Zn2NCl (space group P3m1), +3% biaxial strain in the (0001) plane by SevenNet-0+D3(BJ) (machine-learned potential) (remark: without LO-TO splitting) → highest phonon wavenumber at q = 0 (without LO–TO splitting) 549 cm-1
Hf4P2Se3OCl2, sheet by DFT (PBEsol) (remark: doubtful) → E_vac − E_CBM 4.94 eV
ordered Sn0.5Ge0.5 (space group P3m1) by GFN1-xTB (tight binding) → atomic volume 28.5 Å3/atom
tetragonal WSi2 (space group I4/mmm), -2.4% biaxial strain in the (001) plane by WC (remark: doubtful: differences from other cells or methods may come from unequal k-meshes, smearings or other settings) → minimum optical phonon frequency ω_min at the Γ point (imaginary modes negative) 288.4 cm-1
ordered WGe0.5Si0.5O4 (space group C2/m) by DFT (PBEsol) → atomic volume 9.8 Å3/atom
Sc2AlIn3N6 (space group P2/m) by rSCAN → theoretical lowest direct bandgap 1.638 eV
BiAlO3 (space group R3m), +1.5% biaxial strain in the (0001) plane by mBJ → electron effective mass 0.38 m_0
FeCoSi4 (space group R-3m) by DFT (PBE) → atomic volume 12.9 Å3/atom
CrPCl (space group P3m1) by r2SCAN+rVV10 → directional harmonic mean hole mass ⟨1/m_h*⟩⁻¹ 0.947 m_0, largest atomic spin magnetic moment 2.713 μB
Ag2F (space group P-3m1) by r2SCAN+rVV10 → atomic volume 14.5 Å3/atom; vs experimental value: volume = 14.56 Å³/atom (diffraction)
Li5F3Cl2 (space group R-3m), at 3 GPa by rev-vdW-DF2 → electron effective mass 0.71 m_0
γ′-trinickel aluminide (space group Pm-3m) by EAM (force field) → atomic volume 12.1 Å3/atom
Al2NbSbO8 (space group Cm) by MACE-MPA-0 (machine-learned potential) → E_form -2.54 eV per atom
rutile (titanium dioxide) by PET-MAD-S 1.6 (machine-learned potential) → minimum optical phonon frequency ω_min at the Γ point (imaginary modes negative) -112.6 cm-1
rock salt tin monosulfide (space group Fm-3m) by DFT-LDA → theoretical density 5.436 g cm⁻³, average nearest-neighbor distance 2.845 Å, lattice parameter a 5.690 Å, mean distance d_avg of the 6 nearest atoms from the S site 2.845 Å; vs experimental value: a = 5.8 Å (diffraction); SnS (herzenbergite, Pnma): density = 5.197 g/cm³ (calculated from X-ray cell)
HfGe5N8 (space group R-3m) by PET-OMat-S+D3(BJ) (machine-learned potential) → K_0 206 GPa
ordered Ge0.25Si0.75O2 (space group P312), P312 order with 38% unlike pairs by DFT (PBE) (remark: doubtful: it includes the strain energy of another functional's geometry) → total energy with respect to the P3-ordered phase -0.679 meV per atom
EuPbSiO4 (space group P212121) by PBE+U → theoretical band gap on the k-point mesh, which may exceed the true gap (0 if below 0.1 eV) 1.38 eV
Sc2InN3 (space group P-3m1) by PET-MAD-S 1.6 (machine-learned potential) → energy measured from that of the C2/m ordering with an unlike-pair fraction of 44% -1.115 meV per atom
fluorite-type tin dioxide (space group Fm-3m) by DFT-LDA (remark: doubtful) → DOS within ~0.2 eV of E_F 0.019 states/eV per atom
ordered AlAs0.5P0.5 (space group R-3m) by DFT (PBE) → theoretical density 3.800 g cm⁻³, average nearest-neighbor distance 2.568 Å, lattice parameter a 3.636 Å, cell parameter along the c axis 18.31 Å, mean distance d_avg of the 6 nearest atoms from the As site 2.653 Å
PbSi3C2Ge2 (space group P3m1), at 4 GPa by rev-vdW-DF2 (remark: doubtful: the k-mesh, or the interpolation on it, may be too coarse) → DOS within ~0.2 eV of E_F 0.172 states/eV per atom
ordered SbBrCl0.5I1.5, two-dimensional structure by PBEsol+D3 (remark: doubtful) → ionization potential 6.10 eV
Ba3Al3SiGe2 (space group R32), +1.5% biaxial strain in the (0001) plane by PET-MAD-S 1.6 (machine-learned potential) → elastic strain energy 4.958 meV per atom, mean in-plane stress σ_∥ (positive = tensile) 1.780 GPa
ordered Ba0.5Sr0.5TiO3 (space group P4/mmm), +3% biaxial strain in the (001) plane, other dimensions held by r2SCAN meta-GGA (remark: doubtful) → directional harmonic mean hole mass ⟨1/m_h*⟩⁻¹ 1.210 m_0
ordered Ga0.75Al0.25P (space group Cm), +1% biaxial strain in the (010) plane by MS2 (remark: doubtful: the k-points may have missed a band edge, or a crossing of bands) → electron effective mass 0.40 m_0
Cd6S3Se2Te (space group P31m) by PET-OMAD-S (machine-learned potential) → K_0 53 GPa
NbPtS2Se2 (space group P3m1) by r2SCAN+D3(BJ) → minimum optical phonon frequency ω_min at the Γ point (imaginary modes negative) 29.37 cm-1
Ni4SiGe3 (space group Pm) by MACE-MPA-0 (machine-learned potential) → atomic volume 13.3 Å3/atom
TaVSe5 (space group Pm) by r2SCAN meta-GGA (remark: doubtful) → directional harmonic mean hole mass ⟨1/m_h*⟩⁻¹ 2.327 m_0
GeBr2 (germanium dibromide), two-dimensional structure by DFT (PBE) → minimum optical phonon frequency ω_min at the Γ point (imaginary modes negative) 65.66 cm-1
YScInN3 (space group P3m1) by r2SCAN meta-GGA → C13 93.52 GPa, C33 358.0 GPa, C44 93.03 GPa, Poisson's ratio (Voigt–Reuss–Hill average) 0.254, polycrystalline longitudinal sound velocity 7.293 km s⁻¹, v_t (polycrystal) 4.188 km s⁻¹